First-principles data

| crystal | symmetry | experiment | functional | V/N [Å³/atom] |
|---|---|---|---|---|
| BN | P-6m2 | BN (F-43m): volume 5.91 Å³/atom (diffraction) | rVV10 | 9.1 |